Simulation summary

* Co2AlSi2 in P-3m1, (11-20) surface, 3.9 Å film: MACE-MPA-0 (machine-learned potential) specific surface energy 1.57 J/m²
* fcc cobalt metal(111), t_film = 10.0 Å: GGA-PBE electron work function 5.10 eV; vs experiment: Co (fcc, Fm-3m): work function 5 eV
* TiSeTe in P-3m1, no. 164, neutral Ti vacancy, 24-atom supercell, +1% in-plane biaxial strain, (0001)-oriented in the ordered crystal's frame, pure-element reservoirs: PBE+D3(BJ) formation energy E_f 3.56 eV
* La2Sn(10-10) in P63/mmc, no. 194, t_film = 19.7 Å: GGA-PBE electronic DOS in a window of about ±0.2 eV centered on the Fermi energy 1.215 states/eV per atom
* ordered Sc0.5In0.5N in Pmn21, no. 31, substitutional C on the N site (next to 1 In and 3 Sc), 1 in every 16 substituted: r²SCAN substitutional energy 4.11 eV
* 6H-ZnS in P63mc, (10-10) surface, 4.4 Å film: GGA-PBEsol electron affinity (EA) 4.18 eV; vs experiment: ZnS (phase not stated): electron affinity 3.9 eV (300 K)
* K2Sb2HfS6 in P-3, no. 147: GGA-PBE theoretical smallest valence-to-conduction band gap at the same k-point 1.831 eV
* SnHfO3 in R-3, no. 148, 2D form, 2L: HSE06@PBE theoretical energy gap 3.33 eV
* Zr, (10-10) film, about 11 Å thick: GGA-PBE electron work function 3.81 eV
* Ta4Nb2N3 in C2/m, no. 12, substitutional Sb on the Ta site, 25% Sb doping: LAK electronic DOS in a window of about ±0.4 eV centered on the Fermi energy 0.293 states/eV per atom
* titanium disilicide (TiSi2), (001)-cut slab, approximately 7 Å thick, with V on the outermost Si sites: GGA-PBEsol electron work function 4.42 eV
* ordered W0.5Mo0.5S0.5Se1.5 in P3m1, no. 156, substitutional P on the Se site (site 3 of 3), -2% biaxial strain in the (0001) plane, 1/12 doping: vdW-DF-C09 substitutional energy 1.14 eV
* ordered CrP0.5As0.5(100) in Pmn21, no. 31, t_film = 9.3 Å: GGA-PBE (remark: doubtful) electron work function 4.28 eV
* ScGa(110) in Pm-3m, no. 221, t_film = 14.2 Å: LDA theoretical energy gap 0.00 eV
* rock-salt titanium(III) nitride: r²SCAN volume 9.5 Å^3/atom; vs experiment: volume 9.51 Å³/atom (diffraction)
* BiSbSe2Te in R3m, no. 160, substitutional Ti on the Bi site, 1 in every 7 substituted: PBE+D3(BJ) a-axis lattice constant 4.155 Å, c 28.59 Å, doped-site bond distance d_avg, averaged over the 6 nearest neighbours 2.744 Å, volume change per atom -1.422 %
* ordered Ge0.75Si0.25O2 in R-3, no. 148, substitutional Al on the Ge site, 1 in every 6 substituted: HSE06+D3(BJ) (remark: doubtful: the moment doesn't fit the electron count, so bands are partly filled on this k-mesh) theoretical largest spacing between adjacent energy levels near the Fermi level 3.616 eV, theoretical highest occupied to lowest unoccupied eigenvalue gap 0.000 eV, net spin magnetisation per cell 0.502 μB, highest spin moment of any atom 0.046 μB
* spinel HgAl2S4: GGA-PBE a-axis lattice constant 10.40 Å; vs experiment: a = 10.28 Å (spinel, metastable high-pressure phase)
* zinc-blende cadmium(II) telluride, neutral O interstitial defect, 32-atom host supercell, Cd-rich regime: GGA-PBE formation energy E_f -0.09 eV
* hexagonal trisodium bismuthide(0001) in P63/mmc, no. 194, t_film = 14.4 Å: HSEsol electron affinity (EA) 2.71 eV
* SnGeO4 in P21/c, (001) surface, 7.4 Å film: GGA-PBEsol VBM depth below vacuum 7.41 eV
* GeBiSbTe4, neutral Te vacancy (next to 3 Bi and 3 Ge) in a sheet, 28-atom supercell, referenced to the pure elements: GGA-PBE (remark: doubtful: it includes the strain energy of another functional's geometry) formation energy E_f 1.18 eV
* LuScOs4 in P63mc, no. 186: WC electronic DOS in a window of about ±0.4 eV centered on the Fermi energy 0.908 states/eV per atom
* ordered Sc0.125Ga0.125Al0.75N in P1, no. 1: GGA-PBEsol enthalpy of mixing ΔH_mix from the Cm end members GaAl3N4 and ScAl3N4 5.653 meV/atom
* baddeleyite-type TaNO(010), t_film = 10.1 Å: WC VBM depth below vacuum 3.26 eV
* zirconium(IV) oxide (ZrO2) in P42/nmc, no. 137, (100) surface, t_film = 9.0 Å: PET-OMAD-S (machine-learned potential) specific surface energy 1.52 J/m²; vs experiment: ZrO2 (tetragonal, P42/nmc): mean surface energy 0.9 J/m² (powder, nanostructure, surface enthalpy, nanocrystalline, area from XRD crystallite size, oxide melt solution calorimetry)
* LiCdPtSn(110) in F-43m, no. 216, t_film = 6.9 Å: PET-OMAD-S (machine-learned potential) specific surface energy 0.79 J/m²
* Pb2HfTiO6 in I4/m: mBJ (remark: doubtful) effective mass of electrons 1.12 m₀
* W5Mo(010) in Cmmm, no. 65, t_film = 9.0 Å: GGA-PBE electronic DOS in a window of about ±0.2 eV centered on the Fermi energy 0.712 states/eV per atom
* PdNiGe2 in Pmn21, (100) surface, 7.1 Å film: RPBE (remark: doubtful: it includes the strain energy of another functional's geometry) specific surface energy 1.03 J/m²
* ordered In0.6Ga0.4As0.6Sb0.4(11-20) in R3m, no. 160, t_film = 8.8 Å: GGA-PBE specific surface energy 0.37 J/m²
* SbTiNbO6 in P-1, no. 2: r²SCAN a-axis lattice constant 4.848 Å, b 5.511 Å, c 8.640 Å